Computed values

Crystal  Symmetry  System  measured  Theory  Atomic volume [Å^3/atom]
trigonal B2Al4As5P  P3m1  -  -  HSE06 hybrid DFT  19
tetragonal ScCu2Ga4  I4/mmm  under 8 GPa  -  GGA-PBEsol  14
tetragonal SrCrFeP2  I-4m2  -  -  r2SCAN meta-GGA  17
LaRu4Sb12  Im-3  +0.75% uniaxial strain along [001]  -  GGA-PBEsol  24
monoclinic Sn4Ge2S3Te3  P2/m  -  -  vdW-DF2  31
AuCu3-type LaPd3  -  -  volume 18.98 Å³/atom (diffraction)  MACE-MPA-0 (machine-learned potential)  19
WS2  P-6m2  at 0.5 GPa  WS2 (R3m) at ambient pressure: volume 17.74 Å³/atom (diffraction)  PET-OMat-S+D3(BJ) (machine-learned potential)  18
monoclinic C18H10Cl2O2S2  P2_1/c  -  volume 11.04 Å³/atom (130 K, diffraction)  HSE06+D3(BJ)  11
rhombohedral As10Te3  R-3m  under 6 GPa  -  rev-vdW-DF2  22
monoclinic Rb4TeSSe4  Cm  -  -  MACE-MPA-0 (machine-learned potential)  37
monoclinic elemental sulfur  P2_1/c  under 6 GPa  S (Fddd) at ambient pressure: volume 25.52 Å³/atom (diffraction)  HSE06+D3  20
triclinic C6Al2Cl10N2S4  P-1  under 2 GPa  C6Al2Cl10N2S4 (P-1) at ambient pressure: volume 22.63 Å³/atom (293 K, diffraction)  r2SCAN+D3(BJ)  20
trigonal Ca4Au4AsPBi2  P3m1  -  -  GGA-PBEsol  23
rhombohedral Na2BrI  R-3m  P2/m site ordering, fraction of unlike pairs = 50%  -  r2SCAN meta-GGA  30
rhombohedral Sc2Y2GaN5  R-3m  -  -  GGA-PBEsol  12
cubic Mo2RuNiSi2  F-43m  -  -  r2SCAN meta-GGA  15
cubic Rb3TcH6  Fm-3m  -  -  AM05  18
monoclinic Co2Ag2Ir3  Cm  biaxial ε∥ = -0.8%, (001) plane  -  GGA-PBEsol  14
rhombohedral CdCr2SnO6  R3  -  -  SevenNet-0 (machine-learned potential)  12
monoclinic Pd7Cu2  C2/m  -  -  HSE06 hybrid DFT  14
C2H10N2Te5  P21212  -  -  r2SCAN+D3(BJ)  15
hexagonal Ni7Ag2  P-62m  -  -  GGA-PBEsol  12
Ag2UO4  Cmmm  -  -  LDA+U  15
Cs4K2SbP  P-6m2  -1% uniaxial strain along [0001]  -  GGA-PBEsol  44
orthorhombic C2N2S  Pbca  biaxial ε∥ = +3%, (100) plane  unstrained C2N2S (Pbca): volume 18.88 Å³/atom (diffraction)  r2SCAN+D3(BJ)  18
monoclinic Pt5Ni4  C2/m  -  -  PET-OMat-S (machine-learned potential)  14
hexagonal CsPo  P6_3/mmc  -  -  GGA-PBEsol  53
triclinic C18H4Cl4As4S4  P-1  under 1 GPa  -  SCAN+rVV10  15
tetragonal Ba6Bi3N2  I4/mmm  -  -  MACE-MPA-0 (machine-learned potential)  41
HfFeRhTl  F-43m  -  -  AM05  16
ZnHgSSe  P3m1  -1.5% biaxial strain in the (10-10) plane  -  MACE-MPA-0+D3(BJ) (machine-learned potential)  24
Ti2ZrMoC4  C2/m  -  -  GGA-PBEsol  11